Simulation summary

* TiHfIr2 (P4/mmm): HSE06 (remark: doubtful: it includes the strain energy of another functional's geometry) heat of formation -1.1 eV atom⁻¹
* V₃P (#223): PBEsol (remark: doubtful: the average over energy may be far from the value at the Fermi level itself, and can even change the other way) electronic DOS in a window of about ±0.2 eV centered on the Fermi energy 0.665 states/eV per atom
* CoPdNi₄ (#216): r²SCAN electronic DOS in a window of about ±0.2 eV centered on the Fermi energy 1.183 states/eV per atom, spin polarization near the Fermi level -76.16 %, G_Hill 63.57 GPa, VRH-averaged elastic modulus E 165.4 GPa, elastic tensor component C11 198.6 GPa, elastic tensor component C12 108.2 GPa
* MgHg2ZnSe4 (R3m), +0.8% uniaxial strain along [0001]: r²SCAN volume per atom 27 Å³/atom
* GeSnSTe (#12): PBEsol (remark: without LO-TO splitting) ω_max(Γ) 188 1/cm
* CaAg2Se4 (I41/a): WC (remark: doubtful: it includes the strain energy of another functional's geometry) heat of formation -0.5 eV atom⁻¹
* LaO2 (Amm2): TASK calculated minimum direct energy gap 4.241 eV
* zinc gallium oxide spinel: r2SCAN+D3(BJ)-ATM volume per atom 10 Å³/atom
* LaAlPAs (R3m), on the lattice of TlAlPAs: HSE06 calculated bandgap energy 1.6 eV
* MgCd₂Zn₂O₅ (#160), -1% (101̄0) biaxial strain: r²SCAN calculated bandgap energy 0.7 eV
* ZrPt₂O₆ (#162): BLYP (remark: doubtful) orientationally averaged effective hole mass (harmonic average) 2.317 m₀
* Mn₂AlGe (#107), +1% strain applied along the [110] axis: PBEsol lowest zone-centre optic mode frequency (negative when imaginary) 110.5 1/cm
* AgAl₇ (#123): HSEsol (remark: doubtful) electronic DOS in a window of about ±0.2 eV centered on the Fermi energy 0.307 states/eV per atom
* Sc₂FeCuCo₄C₂ (#139): rev-vdW-DF2 heat of formation -0.2 eV atom⁻¹
* CuAlSnSe4 (I-4), -2% biaxial strain in the (001) plane: PBEsol (remark: without LO-TO splitting) ω_max(Γ) 358 1/cm
* C₂BrNO (#2): SevenNet-0+D3(BJ) (machine-learned potential) (remark: doubtful: it relaxed to a cell whose proportions differ from the given one's by over 8%) heat of formation -0.1 eV atom⁻¹
* Ba₂CdBiAs (#36): MACE-MPA-0 (machine-learned potential) G_Hill 14.53 GPa, VRH-averaged elastic modulus E 36.87 GPa, maximum phonon frequency at Γ (simulation cell) 141.4 1/cm, Ba₂CdBi₂–Ba₂CdAs₂ mixing energy (Cmc21 endmembers as reference) -4.537 meV atom⁻¹, polycrystalline Poisson's ratio ν (Hill average) 0.269, longitudinal acoustic velocity (polycrystalline average) 2.768 km s⁻¹
* Sr5MgN2Sb2 (I4/mmm): r²SCAN volume per atom 26 Å³/atom
* BiRhI6 (C2), -0.75% uniaxial strain along [100]: LDA calculated bandgap energy 1.0 eV
* RhZn₂In (#119): PBEsol lowest zone-centre optic mode frequency (negative when imaginary) 102.3 1/cm, ab-plane electron-phonon resistivity at 300 K 21.57 μΩ cm, phonon contribution to the c-axis resistivity at 300 K 29.63 μΩ cm, λ 0.449, electronic MFP λe (T = 300 K) 6.034 nm
* CaIn₂O₄ (calcium indium oxide) (#227), at the lattice parameters of CaY₂O₄: HSE06 calculated bandgap energy 3.0 eV [experimental value: unstrained CaIn2O4 (orthorhombic, Pnma): band gap = 3.88 eV (powder, diffuse reflectance)]
* Heusler MnCo₂Sb: RPA@PBEsol (remark: doubtful: it includes the strain energy of another functional's geometry) heat of formation -0.1 eV atom⁻¹
* Tl₃TeBr (#12), +3% (100) biaxial strain: PBEsol (remark: without LO-TO splitting) ω_max(Γ) 103 1/cm
* SrBeSbH (#156), +1.5% strain applied along the [0001] axis: DD-PBE0 calculated minimum direct energy gap 2.735 eV